Calculated properties

Li2O2 in C2/m, no. 12
functional: r²SCAN
pressure coefficient of the band gap dE_g/dP: 32.4 meV/GPa
computed volume deformation potential of the band gap a_V: -2.35 eV
computed logarithmic volume derivative of the minimum direct bandgap: -2.27 eV
modulus of hydrostatic compression: 72.6 GPa
experiment: Li2O2 (P63/mmc): bulk modulus 94.77 GPa (powder, synchrotron XRD in a diamond anvil cell to 57 GPa)

C34H44 in P-1, no. 2
functional: r2SCAN+rVV10
pressure coefficient of the band gap dE_g/dP: -100 meV/GPa
computed volume deformation potential of the band gap a_V: 1.09 eV
computed logarithmic volume derivative of the minimum direct bandgap: 1.09 eV
modulus of hydrostatic compression: 10.9 GPa

MgZnSn2As4 in I-4
functional: r2SCAN+rVV10
pressure coefficient of the band gap dE_g/dP: 78.0 meV/GPa
computed volume deformation potential of the band gap a_V: -4.65 eV
computed logarithmic volume derivative of the minimum direct bandgap: -4.65 eV
modulus of hydrostatic compression: 59.6 GPa

Sr2ScNbO6 in C2/m
functional: r²SCAN
pressure coefficient of the band gap dE_g/dP: 16.1 meV/GPa
computed volume deformation potential of the band gap a_V: -2.61 eV
computed logarithmic volume derivative of the minimum direct bandgap: -2.90 eV
modulus of hydrostatic compression: 162 GPa

Mg14ZnCoO16 in Pmmm
functional: r2SCAN+U
pressure coefficient of the band gap dE_g/dP: -8.6 meV/GPa
computed volume deformation potential of the band gap a_V: 1.46 eV
logarithmic volume derivative of the magnetic moment: 0.03
modulus of hydrostatic compression: 170 GPa

Au2YO4 in C2/c, no. 15
functional: r²SCAN
pressure coefficient of the band gap dE_g/dP: -0.9 meV/GPa
computed volume deformation potential of the band gap a_V: 0.15 eV
computed logarithmic volume derivative of the minimum direct bandgap: 0.29 eV
logarithmic volume derivative of the magnetic moment: 0.19
modulus of hydrostatic compression: 159 GPa

LiRbS in P4/nmm, no. 129
functional: r²SCAN
pressure coefficient of the band gap dE_g/dP: 178 meV/GPa
computed volume deformation potential of the band gap a_V: -4.81 eV
computed logarithmic volume derivative of the minimum direct bandgap: -5.15 eV
modulus of hydrostatic compression: 27.1 GPa

kyanite-type Al2GeO5
functional: r²SCAN
pressure coefficient of the band gap dE_g/dP: 41.2 meV/GPa
computed volume deformation potential of the band gap a_V: -7.23 eV
computed logarithmic volume derivative of the minimum direct bandgap: -6.94 eV
modulus of hydrostatic compression: 175 GPa

BeCu2SiTe4 in I-42m, no. 121
functional: r2SCAN+rVV10
pressure coefficient of the band gap dE_g/dP: 22.2 meV/GPa
computed volume deformation potential of the band gap a_V: -1.38 eV
computed logarithmic volume derivative of the minimum direct bandgap: -1.89 eV
modulus of hydrostatic compression: 62.1 GPa

CsErNb6Br18 in P-31c
functional: r2SCAN+rVV10
remark: 4f levels left out
pressure coefficient of the band gap dE_g/dP: -35.7 meV/GPa
computed volume deformation potential of the band gap a_V: 0.92 eV
computed logarithmic volume derivative of the minimum direct bandgap: 0.96 eV
modulus of hydrostatic compression: 25.8 GPa

IrRuSr2O6 in R-3, no. 148
functional: r²SCAN
pressure coefficient of the band gap dE_g/dP: 1.0 meV/GPa
computed volume deformation potential of the band gap a_V: -0.19 eV
computed logarithmic volume derivative of the minimum direct bandgap: 0.43 eV
logarithmic volume derivative of the magnetic moment: 0.08
modulus of hydrostatic compression: 188 GPa

V4Fe2O13 in P21/c, no. 14
functional: r2SCAN+U
pressure coefficient of the band gap dE_g/dP: 12.5 meV/GPa
computed volume deformation potential of the band gap a_V: -0.45 eV
logarithmic volume derivative of the magnetic moment: 0.01
modulus of hydrostatic compression: 35.9 GPa

Na2SiP2 in Ibam, no. 72
functional: r²SCAN
pressure coefficient of the band gap dE_g/dP: 1.1 meV/GPa
computed volume deformation potential of the band gap a_V: -0.04 eV
computed logarithmic volume derivative of the minimum direct bandgap: 0.44 eV
modulus of hydrostatic compression: 34.4 GPa

TiZrMg2N4 in P2/m, no. 10
functional: r²SCAN
pressure coefficient of the band gap dE_g/dP: -4.5 meV/GPa
computed volume deformation potential of the band gap a_V: 0.90 eV
computed logarithmic volume derivative of the minimum direct bandgap: 0.90 eV
modulus of hydrostatic compression: 200 GPa

VNb6In2Cl18 in R-3, no. 148
functional: r2SCAN+U
pressure coefficient of the band gap dE_g/dP: -31.7 meV/GPa
computed volume deformation potential of the band gap a_V: 1.01 eV
computed logarithmic volume derivative of the minimum direct bandgap: 0.84 eV
logarithmic volume derivative of the magnetic moment: -0.02
modulus of hydrostatic compression: 32.0 GPa

GaTeF in Pm, no. 6
functional: r2SCAN+rVV10
pressure coefficient of the band gap dE_g/dP: -90.2 meV/GPa
computed volume deformation potential of the band gap a_V: 1.79 eV
computed logarithmic volume derivative of the minimum direct bandgap: 1.24 eV
modulus of hydrostatic compression: 19.9 GPa

Cr2MnGeS6 in R3, no. 146
functional: r²SCAN
pressure coefficient of the band gap dE_g/dP: 5.7 meV/GPa
computed volume deformation potential of the band gap a_V: -0.52 eV
computed logarithmic volume derivative of the minimum direct bandgap: 0.98 eV
logarithmic volume derivative of the magnetic moment: 0.50
modulus of hydrostatic compression: 91.7 GPa

zircon-type CrNdO4
functional: r2SCAN+U
remark: 4f levels left out; 4f moments left out
pressure coefficient of the band gap dE_g/dP: 0.7 meV/GPa
computed volume deformation potential of the band gap a_V: -0.08 eV
computed logarithmic volume derivative of the minimum direct bandgap: -0.08 eV
logarithmic volume derivative of the magnetic moment: 0.19
modulus of hydrostatic compression: 123 GPa

Mg3Mn5O16B4 in P1, no. 1
functional: r2SCAN+U
pressure coefficient of the band gap dE_g/dP: -9.2 meV/GPa
computed volume deformation potential of the band gap a_V: 1.17 eV
computed logarithmic volume derivative of the minimum direct bandgap: 1.17 eV
logarithmic volume derivative of the magnetic moment: 0.16
modulus of hydrostatic compression: 127 GPa

double perovskite BiYBa2O6
functional: r²SCAN
pressure coefficient of the band gap dE_g/dP: 65.9 meV/GPa
computed volume deformation potential of the band gap a_V: -8.47 eV
modulus of hydrostatic compression: 128 GPa

NaFeF3 in Cmcm
functional: r2SCAN+U
pressure coefficient of the band gap dE_g/dP: 34.3 meV/GPa
computed volume deformation potential of the band gap a_V: -2.31 eV
logarithmic volume derivative of the magnetic moment: 0.02
modulus of hydrostatic compression: 67.5 GPa

TlC3ON3 in C2/c, no. 15
functional: r²SCAN
pressure coefficient of the band gap dE_g/dP: -143 meV/GPa
computed volume deformation potential of the band gap a_V: 1.77 eV
computed logarithmic volume derivative of the minimum direct bandgap: 1.51 eV
modulus of hydrostatic compression: 12.4 GPa

V2Cu2O7 in C2/m, no. 12
functional: r²SCAN
pressure coefficient of the band gap dE_g/dP: -26.3 meV/GPa
computed volume deformation potential of the band gap a_V: 0.62 eV
computed logarithmic volume derivative of the minimum direct bandgap: 1.08 eV
logarithmic volume derivative of the magnetic moment: 0.01
modulus of hydrostatic compression: 23.5 GPa
experiment: V2Cu2O7 (C2/c): bulk modulus 53.9 GPa (single crystal, single-crystal X-ray diffraction in helium)

CaBa2Sb2 in Ibam, no. 72
functional: r2SCAN+rVV10
pressure coefficient of the band gap dE_g/dP: -67.6 meV/GPa
computed volume deformation potential of the band gap a_V: 1.99 eV
computed logarithmic volume derivative of the minimum direct bandgap: 1.99 eV
modulus of hydrostatic compression: 29.4 GPa

BaPtAs2O8 in P-3, no. 147
functional: r²SCAN
pressure coefficient of the band gap dE_g/dP: 25.3 meV/GPa
computed volume deformation potential of the band gap a_V: -1.42 eV
computed logarithmic volume derivative of the minimum direct bandgap: -1.35 eV
modulus of hydrostatic compression: 56.1 GPa

Ba4ZrRu3O12 in R-3m
functional: r²SCAN
pressure coefficient of the band gap dE_g/dP: -11.6 meV/GPa
computed volume deformation potential of the band gap a_V: 1.52 eV
computed logarithmic volume derivative of the minimum direct bandgap: 1.39 eV
logarithmic volume derivative of the magnetic moment: 0.63
modulus of hydrostatic compression: 131 GPa

α-Hf(HPO4)2·H2O
functional: r2SCAN+rVV10
pressure coefficient of the band gap dE_g/dP: -14.3 meV/GPa
computed volume deformation potential of the band gap a_V: 0.35 eV
computed logarithmic volume derivative of the minimum direct bandgap: 0.06 eV
modulus of hydrostatic compression: 24.1 GPa

C13H11N3O3 in Pc, no. 7
functional: r2SCAN+rVV10
pressure coefficient of the band gap dE_g/dP: -110 meV/GPa
computed volume deformation potential of the band gap a_V: 1.59 eV
computed logarithmic volume derivative of the minimum direct bandgap: 1.35 eV
modulus of hydrostatic compression: 14.4 GPa

IrAuS2 in R-3m, no. 166
functional: r²SCAN
pressure coefficient of the band gap dE_g/dP: 7.2 meV/GPa
computed volume deformation potential of the band gap a_V: -0.89 eV
computed logarithmic volume derivative of the minimum direct bandgap: 0.06 eV
modulus of hydrostatic compression: 123 GPa

Pb4SeBr6 in Imm2
functional: r2SCAN+rVV10
pressure coefficient of the band gap dE_g/dP: 24.0 meV/GPa
computed volume deformation potential of the band gap a_V: -0.70 eV
computed logarithmic volume derivative of the minimum direct bandgap: -0.77 eV
modulus of hydrostatic compression: 29.2 GPa

CaCl2 in Pbcn
functional: r2SCAN+rVV10
pressure coefficient of the band gap dE_g/dP: -10.8 meV/GPa
computed volume deformation potential of the band gap a_V: 0.36 eV
computed logarithmic volume derivative of the minimum direct bandgap: 0.16 eV
modulus of hydrostatic compression: 33.7 GPa

cubic diamond (C)
functional: r²SCAN
pressure coefficient of the band gap dE_g/dP: 5.2 meV/GPa
computed volume deformation potential of the band gap a_V: -2.35 eV
computed logarithmic volume derivative of the minimum direct bandgap: -2.83 eV
modulus of hydrostatic compression: 451 GPa
experiment: pressure slope of the gap 5 meV/GPa (diamond, indirect gap), bulk modulus 442 GPa (diamond, isothermal)